DFT results

[HSEsol] AlB2P2As [No. 119]: calculated band gap Eg = 1.2 eV
[HSE06] Cu2SiS3 [No. 44]: calculated band gap Eg = 1.2 eV [experiment: Cu2SiS3 (Cc): band gap = 2.56 eV (powder)]
[B1WC] Cu2SrO2 [No. 141]: calculated band gap Eg = 3.1 eV [experiment: band gap = 3.3 eV]
[HSE06] ZrAg2Cl6 [No. 148]: calculated band gap Eg = 4.0 eV
[r2SCAN] W2Hf2N3 [No. 44]: calculated band gap Eg = 0.0 eV
[TPSS] MoWO4 [No. 65], uniaxial strain ∥ [001]: -2.25%: calculated band gap Eg = 0.0 eV
[HSE06] V4C2PS [No. 187]: calculated band gap Eg = 0.0 eV
[HSE06+D3(BJ)] BiSb3S6 [Cm], at 0.5 GPa: calculated band gap Eg = 1.0 eV
[M06-SX] MnRb2I4 [No. 139], biaxially strained by -2.25% in the (001) plane, cell otherwise fixed: calculated band gap Eg = 4.0 eV
[HISS] Hf2CaSrO6 [No. 26]: calculated band gap Eg = 6.9 eV
[PBEsol] HgCaNaSb [No. 216]: calculated band gap Eg = 0.4 eV
[HISS+SOC] PtSiS [No. 29]: calculated band gap Eg = 2.2 eV
[HSEsol] Al4Ga3Zn [No. 44]: calculated band gap Eg = 0.0 eV
[DD-PBE0] BaZrAs2O8 [C2/m]: calculated band gap Eg = 7.4 eV
[r2SCAN] InTlBa2Br5Cl [No. 1]: calculated band gap Eg = 3.8 eV
[HSE06] CsAu2F3 [Immm] (remark: doubtful: it relaxed to a cell whose proportions differ from the given one's by over 8%): calculated band gap Eg = 1.5 eV